First-principles data

formula  symmetry  case  method  remark  result  expt.
Ga2TeSe  P-3m1  sheet, 1 layer  r²SCAN+D3(BJ)  doubtful  electron affinity 3.62 eV  -
AgP$_2$BiSe$_6$  R-3  2D sheet, 4 ML  r²SCAN+D3(BJ)  -  cleavage energy 0.31 J/m2  -
bcc W  -  -  PBE  -  volume 16.2 Å³/atom  volume = 15.85 Å³/atom (diffraction)
wurtzite ZnTe  P6$_3$mc  -  PBE  -  lattice constant a 4.361 Å; lattice constant c 7.170 Å; density 5.427 g/cm³; mean distance to the nearest neighbour 2.675 Å; mean distance from Zn to its 4 nearest neighbours 2.677 Å  a = 4.31, c = 7.09 Å (wurtzite, 298 K); ZnTe (cubic, F-43m): density = 5.51 g/cm³ (298 K)
MoPI  P6$_3$mc  2D sheet, number of layers: 1  PBE+D3(BJ)  -  mean distance to the nearest neighbour 2.555 Å; height between the outermost atoms 3.457 Å; lattice constant a 3.403 Å  -
LaPt$_2$Si$_2$  I4/mmm  neutral native silicon interstitial, 25 atoms per supercell, pure elements as reference  BLYP  doubtful: it includes the strain energy of another functional's geometry  formation energy 5.06 eV  -
ordered Ta$_{0.75}$Nb$_{0.25}$S$_2$  P-3m1  2D sheet, 2 ML  r²SCAN+D3(BJ)  -  cleavage energy 0.47 J/m2  -
lonsdaleite (C)  -  (0001) face, H-terminated 6.2 Å slab  r²SCAN  -  electron affinity 0.53 eV  -
K3ZnH5  I4/mcm  neutral Zn vacancy, 36-atom cell  HSE06  -  computed widest gap near the Fermi level 2.905 eV; computed gap between filled and empty levels 1.195 eV; net spin moment of the cell 2 μB; largest spin moment on one atom 0.029 μB  -
ordered Ge$_{0.875}$Si$_{0.125}$  R3  neutral silicon vacancy defect, 32-atom supercell  PBE  -  density of states within about 0.4 eV of the Fermi level 0.227 states/eV per atom  -
CuO  P4$_2$/mmc  (101) face, film thickness 10.2 Å  LDA  doubtful: it includes the strain energy of another functional's geometry  surface energy 0.98 J/m2  -
FeB-type TiSi  Pnma  -  PBE  -  volume 15.0 Å³/atom  -